DFT results

We ran DFT-PBEsol on a (110)-oriented slab of SiO$_2$ (thickness ≈ 12 Å, Se substituted for the outermost O) and found that its ionization energy is 6.45 eV. We ran DFT (LDA) on a (100)-oriented slab of Pd$_2$PtCo$_3$O$_6$ (film thickness ~13 Å, plane indexed on the ordered lattice, Se replacing the outermost O atoms) and found that its density of states within about 0.2 eV of the Fermi level is 0.407 states/eV per atom. We ran DFT-PBE on a (110)-oriented slab of IrCuAl$_2$ (≈8-Å-thick layer) and found that its work function is 4.76 eV. When a 2D sheet of ordered Hf$_{0.5}$Zr$_{0.5}$STe is calculated with DFT-PBEsol, the lattice constant a is 3.680 Å, the lattice constant b is 6.498 Å, the mean distance to the nearest neighbour is 2.639 Å, the height between the outermost atoms is 3.825 Å and the mean distance from S to its 3 nearest neighbours is 2.540 Å. We ran MACE-MPA-0 (machine-learned potential) on Zr2NbMoC4 in C2/m and found that its formation energy is -0.60 eV per atom. When the (0001) surface of geikielite (MgTiO3) in R-3 (9.2 Å film) is calculated with DFT (LDA) (remark: doubtful: it includes the strain energy of another functional's geometry), the surface energy is 1.28 J/m². When the (11$\bar{2}$0) facet of SnSe$_2$ in P6$_2$22 (10.0 Å slab) is calculated with r2SCAN+D3(BJ), the work function is 5.30 eV. In experiments on SnSe2 (1T (CdI2-type), P-3m1), the work function is 5.35 eV (film, (001) face, UPS). When SnSi$_4$Ge$_4$C in Cm is calculated with GFN1-xTB (tight binding), the density of states within about 0.4 eV of the Fermi level is 0.091 states/eV per atom and the energy of mixing from SnSi4Ge5 and SnSi4C5 in the Cm structure is 56.64 meV/atom. When ordered Hf$_{0.25}$Zr$_{0.25}$Ti$_{0.5}$O$_2$ in I$\bar{4}$ is calculated with DFT-HSE06, the calculated widest gap near the Fermi level is 4.821 eV and the calculated gap between filled and empty levels is 4.821 eV. We ran DFT (LDA) on NiO in Fm$\bar{3}$m (remark: doubtful) and found that its density of states within about 0.2 eV of the Fermi level is 0.885 states/eV per atom and its mean Fermi velocity is 4.279 10⁵ m/s. We ran DFT-PBE on the (10$\bar{1}$0) facet of Ni$_2$Ge in P6$_3$/mmc (7.0 Å slab) and found that its surface energy is 1.55 J/m². We ran DFT-PBEsol on the (100) surface of TiMo in Cmmm (9.4 Å film) and found that its surface energy is 2.73 J/m². We ran DFT-PBEsol on the (001) surface of Ni3Zn2Sn2 in C2/m (9.4 Å film) and found that its surface energy is 1.32 J/m². We ran revPBE on a (110)-oriented slab of ScN (thickness ≈ 10 Å, Zr substituted for the outermost Sc) and found that its density of states within about 0.2 eV of the Fermi level is 0.378 states/eV per atom. When the (010) facet of Fe$_3$Co in Immm (4.0 Å slab) is calculated with DFT (LDA) (remark: doubtful: it includes the strain energy of another functional's geometry), the surface energy is 2.97 J/m². We ran DFT-PBE on jadeite (NaAlSi2O6) in C2/c and found that its mean distance from Al to its 6 nearest neighbours is 1.951 Å. When the (11$\bar{2}$0) facet of Si$_2$CGe in P3m1 (6.8 Å slab) is calculated with DFT (LDA), the surface energy is 0.52 J/m². We ran DFT-PBE on the (11-20) surface of wurtzite ZnTe in P63mc (10.9 Å film) and found that its mean distance to the nearest neighbour is 2.625 Å, its distance between the film's outermost nuclei is 9.034 Å and its shortest distance between two atoms is 2.588 Å. When Cu2As in P4/nmm is calculated with r2SCAN+rVV10, the density of states within about 0.4 eV of the Fermi level is 0.288 states/eV per atom. We ran DFT-PBE on hexagonal GeSb2Te4 in R-3m and found that its lattice constant a is 4.324 Å, its lattice constant c is 39.37 Å, its density is 6.460 g/cm³, its mean distance to the nearest neighbour is 3.022 Å and its shortest distance between two atoms is 2.987 Å. Measurements on it find a = 4.24, c = 41.125 Å (stable, layered) and a density of 6.467 g/cm³ (stable, layered, calculated from lattice parameters). We ran TPSS on the (110) facet of rutile-type ZnF$_2$ (13.6 Å slab) and found that its electron affinity is 4.84 eV. We ran DFT-PBEsol on the (001) surface of FeB-type TiSi in Pnma (4.9 Å film) and found that its work function is 4.53 eV. When ordered Hf$_{0.5}$Zr$_{1.5}$CN in Cmmm is calculated with DFT-r2SCAN, the density of states within about 0.4 eV of the Fermi level is 0.239 states/eV per atom. We ran r2SCAN+D3(BJ) on rhombohedral Bi$_2$Se$_3$ and found that its volume is 29.0 Å³ per atom. Experimentally, Bi2Se3 (R-3m) has a volume of 28.38 Å³/atom (diffraction).